[r²SCAN+rVV10] 1T-MoS2 in P-3m1, at 2 GPa: unit-cell edge length a = 3.207 angstrom, length of lattice vector c = 5.786 angstrom, ρ = 5.156 g/cc, mean nearest-neighbor separation = 2.412 angstrom, shortest Mo nearest-neighbor distance = 2.412 angstrom; vs observed: MoS2 (P-3m1) at ambient pressure: a = 3.19, c = 5.945 Å (single crystal, 293 K, single-crystal X-ray diffraction); MoS2 (molybdenite, P63/mmc) at ambient pressure: density 4.92 g/cm³